Within DFT-LDA, β-silicon nitride (P63/m, no. 176) (relaxed from P63) is found to have an elastic constant C33 of 554.4 GPa, an elastic constant C44 of 98.44 GPa and an energy relative to the P63/m structure of -0.01 meV/atom. As measured, it has a C33 of 574 GPa (single crystal, Brillouin scattering) and a C44 of 117 GPa (β, gas-pressure sintered polycrystal, single-crystal constants derived from X-ray elastic constants via Kröner model, X-ray diffraction).
Within DFT (PBEsol), tetragonal YAlGa2N4 (I-4, no. 82) (+0.8% [001] uniaxial strain) is found to have a volume of 13 Å³ per atom.
tetragonal TaGeSi (I4mm, no. 107) (+2% [110] uniaxial strain, lateral dimensions fixed) was studied in DFT (PBE), where its density of states at the Fermi level equals 0.290 states/eV per atom, its mean Fermi velocity equals 7.628 10⁵ m/s, its energy relative to the unstrained cell equals 6.742 meV/atom and its uniaxial stress, positive in tension equals 6.901 GPa.
Within DFT (PBE), trigonal Mg2SSe (P3m1, no. 156) (P = 6 GPa) is found to have a calculated band gap of 3.2 eV.
trigonal In2PAs (P3m1, no. 156) was studied in GFN1-xTB (tight binding) (remark: without LO-TO splitting), where its highest zone-center phonon equals 345 cm⁻¹.
monoclinic AlInGa4P4As2 (Cm, no. 8) ((100) plane strained biaxially by +2%) was studied in PBE+D4, where its calculated smallest direct gap equals 0.884 eV.
Within revPBE, cubic europium hexaboride (Pm-3m, no. 221) is found to have a magnetic moment of 1.0 μB per atom. In the lab, it shows a net moment of 1 μB/atom.
Within PW91, rock salt indium nitride is found to have a volume of 13 Å³ per atom. Measurements on InN (P63mc) find a volume of 15.39 Å³/atom (diffraction).